DFT results

Within r2SCAN+U fit to orders, mean field, Ba2SrCr2O8 (space group P1) is found to have a mean-field T_C from exchange constants fitted to the energies of magnetic configurations of 27 K.
Within PBE, KB2O3F (space group P6_3, no. 173) is found to have a mass per unit volume of 2.47 g/cm3 and a cohesion energy of 5.94 eV atom⁻¹.
Heusler LuCu2In was studied in PBE, where its enthalpy of formation equals -0.30 eV atom⁻¹.
LiBe4AlN4 (space group P2/m) was studied in r²SCAN, where its cell volume per atom equals 7.0 Å³ per atom.
RbCoO2 (space group I-42d) (transition: Néel) was studied in r2SCAN+U fit to orders, Monte Carlo, where its Néel point from a spin-model fit to magnetic orders equals 664 K.
K2PaF7 (space group C2/c, no. 15) was studied in r²SCAN, where its total magnetic moment per atom equals 0.00 μB/atom.
RbKPtC2 (space group P21/m) was studied in r2SCAN+rVV10, where its cell volume per atom equals 24.4 Å³ per atom.
Sr2MnI2F4 (space group I4/mmm, no. 139) was studied in r2SCAN+rVV10, where its enthalpy of formation equals -2.97 eV atom⁻¹.
Within r2SCAN+rVV10, Sn5Sb2Te6Se2 (space group P-3m1) is found to have an enthalpy of formation of -0.27 eV atom⁻¹.
Within r2SCAN+rVV10, Tl2ZnTe2 (space group I-42d, no. 122) is found to have a cell volume per atom of 31.9 Å³ per atom.
Cr(SO4)F (space group C2/c, no. 15) was studied in r2SCAN+U, where its total magnetic moment per atom equals 0.00 μB/atom.
Ti2Nb3 (space group I4/mmm, no. 139) was studied in PBE, where its mass per unit volume equals 7.01 g/cm3, its ΔE vs. competing phases equals 41 meV/atom, its cohesion energy equals 6.26 eV atom⁻¹ and its DOS at E_F equals 1.81 per eV per atom.
MoMn2FeB4 (space group Pm) was studied in r²SCAN, where its enthalpy of formation equals -0.41 eV atom⁻¹.
cubic MgZrF6 was studied in HSE06, where its computed band-gap energy equals 9.15 eV.
KAl(OH)4 (space group I4_1/a, no. 88) was studied in r²SCAN, where its total magnetic moment per atom equals 0.00 μB/atom.
YbCrTeO6 (space group P-42_1m, no. 113) was studied in r2SCAN+U, where its mass per unit volume equals 7.04 g/cm3.
Within r2SCAN+rVV10, Si3Br7 (space group R-3, no. 148) is found to have a computed smallest direct gap of 0.44 eV.
Within r²SCAN, MnRh3C (space group Pm-3m, no. 221) is found to have a computed band-gap energy of 0.00 eV.
Within PBEsol, Ti2V (space group P6_3/mmc, no. 194) is found to have a total magnetic moment per atom of 0.00 μB/atom.
Within PBE, CsGeF5 (space group C222_1, no. 20) is found to have a cell volume per atom of 19.1 Å³ per atom.
Within vdW-DF3-opt2, Bi2MgTiO6 (space group Cm, no. 8) is found to have an enthalpy of formation of -2.25 eV atom⁻¹.
Within HSE06, ordered Zr0.5Ti0.5O2 (space group P2/c, no. 13) is found to have a computed band-gap energy of 4.80 eV. Measurements on Zr0.5Ti0.5O2 (alloy, Pbcn) find a band gap of 3.65 eV (diffuse reflectance at room temperature).
α-Cs2MoO4 (space group Pnma) was studied in r2SCAN+U, where its enthalpy of formation equals -2.21 eV atom⁻¹. When it is measured, the formation enthalpy is -1515 kJ/mol (powder, 298.15 K, solution calorimetry in CsOH solution).
Within r²SCAN, SrNi4Sn2 (space group I4/mcm, no. 140) is found to have a total magnetic moment per atom of 0.00 μB/atom.